Calculated properties

formula  symmetry  method  remark  result  measured
YNiGe3  Cmmm, #65  vdW-DF2  -  unit-cell edge length a 4.292 Å; cell parameter along the b axis 22.183 Å; lattice parameter c 4.247 Å  a = 4.06, b = 21.529, c = 4.063 Å (SmNiGe3-type orthorhombic, powder XRD, on the paper's own axes)
half-Heusler HfCoSb  F-43m  r2SCAN meta-GGA  -  unit-cell edge length a 6.028 Å  a = 6.038 Å
K2CrO4  Pnma, #62  PBE+D3  the highest polar mode's  ν_TO(Γ) 945 cm⁻¹  -
CaF2  Fm-3m, #225  r2SCAN+D3  -  ΔE_f -4.3 eV/atom  formation enthalpy -290.2 kcal/mol (298 K)